{"compound": "cubic Ba₂NaOsO₆", "space_group": "Fm3̄m", "method": "PBEsol", "D(E) averaged from about 0.2 eV below to about 0.2 eV above EF [states/eV per atom]": 0.479, "highest spin magnetic moment among all atomic sites [μ_B]": 0.000}
{"compound": "rhombohedral Zn₂GeHfO₆", "space_group": "R3", "system": "+0.8% biaxial strain in the (0001) plane", "method": "HSE06", "calculated minimum direct band gap [eV]": 4.695}
{"compound": "GeC5", "space_group": "P3m1", "method": "PBEsol", "mean atomic volume [Å³ per atom]": 7.6}
{"compound": "orthorhombic PbZr₃C₂Ge₂", "space_group": "Cmm2", "method": "r²SCAN", "mean atomic volume [Å³ per atom]": 22.3}
{"compound": "orthorhombic Nb₂WMoS₈", "space_group": "Pmm2", "method": "PBE+D3(BJ)", "lowest optical phonon frequency at Γ (imaginary shown as negative) [cm^-1]": 25.71}
{"compound": "rhombohedral LiV₄Fe₃O₁₂", "space_group": "R3̄", "method": "PBE+U", "enthalpy of formation [eV per atom]": -2.12}
{"compound": "wurtzite SiGe", "system": "-2.25% uniaxial strain along [1-100], other dimensions held", "method": "PET-MAD-S 1.6 (machine-learned potential)", "E(ε) − E(0) [meV atom⁻¹]": 5.427, "stress along the uniaxial loading direction (positive for tension) [GPa]": -3.623}
{"compound": "hexagonal NdIr₃B₂", "space_group": "P6/mmm", "system": "-1.2% uniaxial strain along [11-20]", "method": "MACE-MPA-0 (machine-learned potential)", "E(ε) − E(0) [meV atom⁻¹]": 2.075, "stress along the uniaxial loading direction (positive for tension) [GPa]": -4.050}
{"compound": "TiSiO4", "space_group": "I-4", "method": "PBE", "bulk modulus B [GPa]": 91}
{"compound": "monoclinic Zn₄S₃Te", "space_group": "Cm", "system": "-1% biaxial strain in the (001) plane", "method": "PBEsol", "mean atomic volume [Å³ per atom]": 21.0}
{"compound": "rhombohedral La₂AlRuO₆", "space_group": "R3̄", "method": "PBE", "net magnetization [Bohr magnetons per atom]": 0.10}
{"compound": "rhombohedral CdZnSn₂O₆", "space_group": "R3", "method": "PBE", "lowest optical phonon frequency at Γ (imaginary shown as negative) [cm^-1]": 98.97}
{"compound": "trigonal GaAlN₂", "space_group": "P3m1", "system": "-1% uniaxial strain along [11-20]", "method": "HSE06", "calculated minimum direct band gap [eV]": 4.203}
{"compound": "trigonal TaW₂MoSe₈", "space_group": "P3m1", "system": "-1.2% biaxial strain in the (0001) plane", "method": "PBE+D3(BJ)", "D(E) averaged from about 0.4 eV below to about 0.4 eV above EF [states/eV per atom]": 0.212, "E(ε) − E(0) [meV atom⁻¹]": 4.286, "average in-plane stress (σxx + σyy)/2 (tensile > 0) [GPa]": -2.764}
{"compound": "SrBaZr2O6", "space_group": "Fm-3m", "method": "r²SCAN", "mean atomic volume [Å³ per atom]": 14.6}
{"compound": "tetragonal LiAu₃", "space_group": "I4/mmm", "system": "+2.25% biaxial strain in the (001) plane", "method": "PBE", "mean atomic volume [Å³ per atom]": 17.1, "experiment": "unstrained LiAu3 (Pm-3m): volume 15.68 Å³/atom (diffraction)"}
{"compound": "NaCl-type SrS", "system": "at 1.5 GPa", "method": "r²SCAN", "CBM effective mass [m_e]": 0.41}
{"compound": "La2CoMnO6", "space_group": "Fm-3m", "method": "LDA", "net magnetization [Bohr magnetons per atom]": 0.40, "experiment": "La2CoMnO6 (P21/c): saturation moment per atom 0.568 μB (powder, 5 K, vibrating-sample magnetometry at 5 T)"}
{"compound": "cubic Fe₃Sn", "space_group": "Fm3̄m", "system": "no spin", "method": "PBEsol", "remark": "doubtful", "D(E) averaged from about 0.4 eV below to about 0.4 eV above EF [states/eV per atom]": 2.484}
{"compound": "tetragonal Pb₂ZrHfO₆", "space_group": "P4mm", "system": "on the lattice of Pb2ZrTiO6", "method": "HSEsol", "calculated Eg [eV]": 3.15}
{"compound": "trigonal WMoN₂", "space_group": "P3m1", "system": "+0.75% biaxial strain in the (11-20) plane", "method": "PBE", "cell length a [angstrom]": 2.949, "unit-cell parameter c [angstrom]": 6.403, "ρ [g/cm3]": 10.69, "nearest-neighbor distance averaged over all atoms [angstrom]": 2.006, "distance from tungsten to the closest atom in its first coordination shell [angstrom]": 1.996, "longest W bond length in the first coordination shell [angstrom]": 2.085}
{"compound": "β-SiC", "method": "PBEsol", "cell length a [angstrom]": 4.359, "ρ [g/cm3]": 3.215, "nearest-neighbor distance averaged over all atoms [angstrom]": 1.888, "experiment": "a = 4.36 Å (β, cubic, 300 K), density 3.2 g/cm³ (β, powder)"}
{"compound": "orthorhombic GaB₇N₈", "space_group": "Imm2", "method": "PET-OMAD-S (machine-learned potential)", "remark": "doubtful: it includes the strain energy of another functional's geometry", "enthalpy of formation [eV per atom]": -0.93}
{"compound": "trigonal Cd₂MgSeTe₂", "space_group": "P3m1", "method": "PBE", "elastic stiffness c13 [GPa]": 25.21, "elastic stiffness c33 [GPa]": 64.08, "elastic stiffness c44 [GPa]": 12.14, "Poisson's ratio (Hill)": 0.337, "longitudinal acoustic velocity (polycrystalline average) [km/s]": 3.396, "isotropic aggregate VS [km/s]": 1.682}